First-principles data

[r2SCAN meta-GGA] Pt2AgB (P-6m2): volume per atom = 13.9 Å³/atom
[r2SCAN meta-GGA] Na4 O7 P2 (P212121): volume per atom = 12.9 Å³/atom; vs observed: volume = 13.09 Å³/atom (diffraction)
[r2SCAN meta-GGA] hafnium tantalum nitride Hf2TaN4 (I4/mmm): volume per atom = 12.1 Å³/atom
[r2SCAN meta-GGA] Er4Hf3O12 (P-1) (remark: 4f levels left out): calculated band gap = 5.16 eV